* Ni3Co3S8 (R-3m, No. 166): DFT (r2SCAN) R at λ = 450 nm 49 %, R at λ = 550 nm 51 %, R at λ = 633 nm 51 %, R at λ = 650 nm 50 %
* V3Rh5 (Amm2): DFT (r2SCAN) electron occupation of the 3d subshell per vanadium atom 3.8, vanadium 3d band centre (filled states only, Fermi level at zero) -1.96 eV, electron occupation of the 4d subshell per rhodium atom 8.2, rhodium 4d band centre (filled states only, Fermi level at zero) -3.16 eV
* SrSn3O4 (P-62c, No. 190), 119Sn Mössbauer spectroscopy: DFT (r2SCAN) Sn Mössbauer isomer shift with respect to CaSnO3 or SnO2 2.43 mm/s, QS(Sn) 2.43 mm/s, principal EFG component V_zz at the Sn site -28.6 ×10²¹ V/m², EFG asymmetry (Sn) 0.40
* VCoNiPt (Pmmm, No. 47): DFT (r2SCAN) V-site μ_spin magnitude (incl. SOC) 1.55 Bohr magnetons, Co-site μ_spin magnitude (incl. SOC) 1.48 Bohr magnetons, Ni-site μ_spin magnitude (incl. SOC) 0.27 Bohr magnetons, total spin moment (SOC included) 0.09 μB per formula unit
* Pd3Pt3B2 (Cmcm, No. 63): DFT (r2SCAN) mean atomic volume 13.4 Å³/atom
* La2Au3ZnGa4 (P-4m2, No. 115): DFT (r2SCAN) energy width ΔE of the hyperbolic window 0.00 eV, average imaginary part of the interband relative permittivity (800–2500 nm) 28
* Ti5Ge3C (P6_3/mcm, No. 193): DFT (r2SCAN) N_3d(E_F) of Ti in states/(eV·Ti atom) 1.00, N_4s(E_F) of Ge in states/(eV·Ge atom) 0.004, N_4p(E_F) of Ge in states/(eV·Ge atom) 0.11, N_2p(E_F) of C in states/(eV·C atom) 0.12
* cubic HfO2: r²SCAN shifted to the HSE06 gap long-wavelength index of refraction 2.14, high-frequency dielectric constant ε_∞ 4.57, index of refraction n for 589 nm light 2.17, Abbe value 47, photon energy at which the direct absorption coefficient reaches 1 μm⁻¹ 6.15 eV, calculated absorption onset energy minus bandgap 0.74 eV [expt.: HfO2 (phase not stated): refractive index = 1.95 (infrared), electronic permittivity = 4 (refractive index squared)]
* La2CuFeO6 (R-3, No. 148): r²SCAN+U Cu atomic magnetic moment μ(Cu) -0.87 Bohr magnetons, Fe atomic magnetic moment μ(Fe) 3.75 Bohr magnetons, O atomic magnetic moment μ(O) -0.04 Bohr magnetons
* Zr3N2 (R-3c, No. 167): DFT (r2SCAN) interband contribution to ε_2 at 0.5 eV 56, interband contribution to ε_2 at 0.75 eV 40, interband contribution to ε_2 at 1 eV 29, interband contribution to ε_2 at 1.25 eV 23, interband contribution to ε_2 at 1.5 eV 16, interband contribution to ε_2 at 2 eV 12
* CaZnPBr (R-3m, No. 166): r²SCAN+rVV10 m_n* parallel to the (001) plane 0.20 m_0, electron effective mass along [001] 14 m_0
* LaAgOS (P4/nmm, No. 129): DFT (r2SCAN) mean atomic volume 18.8 Å³/atom [expt.: volume = 18.74 Å³/atom (diffraction)]
* Ti3Ta3Sb2 (R32, No. 155): DFT (r2SCAN) Ti–Ta nearest-neighbor distance 2.62 Å, Ti–Sb nearest-neighbor distance 2.90 Å
* BaY2NiO5 (Immm, No. 71): r²SCAN+U shifted to the HSE06 gap n_a(589 nm) 2.05, refractive index n_b at 589 nm 2.04, n (E ∥ c, λ = 589 nm) 2.08
* K2SrTiO4 (Pmn2_1, No. 31): DFT (r2SCAN) principal EFG component V_zz at the K site -3.05 ×10²¹ V/m², EFG asymmetry (K) 0.72, K quadrupolar coupling constant C_Q (absolute value) 4.45 MHz, highest ν_NQR(K) 2.41 MHz, principal EFG component V_zz at the Sr site 3.53 ×10²¹ V/m², EFG asymmetry (Sr) 0.26
* Rh3PdAl4 (P4/mmm, No. 123): DFT (r2SCAN) electron occupation of the 4d subshell per rhodium atom 8.5, rhodium 4d band centre (filled states only, Fermi level at zero) -3.42 eV, electron occupation of the 4d subshell per palladium atom 9.4, palladium 4d band centre (filled states only, Fermi level at zero) -4.16 eV, electron occupation of the 3p subshell per aluminum atom 2.1, aluminum 3p band centre (filled states only, Fermi level at zero) -4.65 eV